Computed values

AuCoP [F-43m]; SCAN+rVV10; magnetic moment per atom 0.5 μ_B/atom
IrNi3 [No. 221]; PET-OMat-S (machine-learned potential); volume 12 Å3/atom
TaVCrRu [No. 99]; optB88-vdW; volume 14 Å3/atom
Mg2YAg3 [No. 123]; PET-MAD-S 1.6 (machine-learned potential); Voigt–Reuss–Hill shear modulus 25.57 GPa; VRH Young's modulus 67.41 GPa; single-crystal elastic constant C11 72.87 GPa; single-crystal elastic constant C12 55.03 GPa; single-crystal elastic constant C13 52.15 GPa; single-crystal elastic constant C33 95.48 GPa
Pt3Ni2Ag [No. 123]; PBEsol; volume 14 Å3/atom
TiTaIn2 [P4/mmm]; SCAN+rVV10 (remark: doubtful); average electron speed at the Fermi level 3.985 10⁵ m/s
Hf2Nb2VN5 [No. 156]; PET-OMAD-S (machine-learned potential) (remark: without LO-TO splitting); highest phonon wavenumber at q = 0 (without LO–TO splitting) 618 cm^-1
Pb2TiZrO6 [No. 99]; TPSSh; calculated Eg 2.5 eV
SnGe4Si [No. 156]; MACE-MPA-0 (machine-learned potential) (remark: without LO-TO splitting); highest phonon wavenumber at q = 0 (without LO–TO splitting) 323 cm^-1
GaAl3PAs3 [Cm]; PET-OMat-S (machine-learned potential); volume 23 Å3/atom
LiCo2Si [No. 225]; PBEsol; frequency of the lowest Γ-point optical mode (negative values denote imaginary frequencies) 259.4 cm^-1
CsInTe [No. 156]; MS2; ΔHf -0.6 eV atom⁻¹
Li2GeSe3 [No. 9]; r²SCAN; frequency of the lowest Γ-point optical mode (negative values denote imaginary frequencies) 52.80 cm^-1
ilmenite-type MnNiO3 [R-3]; r2SCAN+rVV10; calculated Eg 1.9 eV [experiment: MnNiO3 (rhombohedral, R-3): band gap 2.2 eV (nanostructure, UV-visible absorption)]
ZrV2C2 [No. 71]; PET-MAD-S 1.6 (machine-learned potential); frequency of the lowest Γ-point optical mode (negative values denote imaginary frequencies) 155.7 cm^-1
BaSrO4 [No. 65], (100)-plane biaxial strain: +0.5%; r2SCAN+D4; static εr 18